PBEsol run on Hf2TiCrN4 (P2/m), +1.5% biaxial strain in the (100) plane finished: magnetic moment = 0.14 μB per atom
PBE run on erbium nickel silicide ErNiSi3 (Cmmm) finished: lattice constant a = 3.909 Å, lattice constant b = 20.99 Å, lattice constant c = 3.934 Å; vs experiment: a = 3.915, b = 20.948, c = 3.931 Å (295 K, diffraction, on the paper's own axes)
PBEsol run on FeSb2 (I4/mcm), -0.5% uniaxial strain along [001] finished: lattice constant a = 6.291 Å, lattice constant c = 5.637 Å, density = 8.914 g/cm³, mean distance to the nearest neighbour = 2.739 Å, shortest distance from Sb to its first shell of neighbours = 2.739 Å, longest distance from Sb to its first shell of neighbours = 3.502 Å; vs experiment: unstrained FeSb2 (loellingite, Pnnm): density = 8.16 g/cm³ (298 K)
LAK run on In2O3 (P-3m1) finished: volume = 12.8 Å³ per atom; vs experiment: In2O3 (R-3c): volume = 12.61 Å³/atom (diffraction)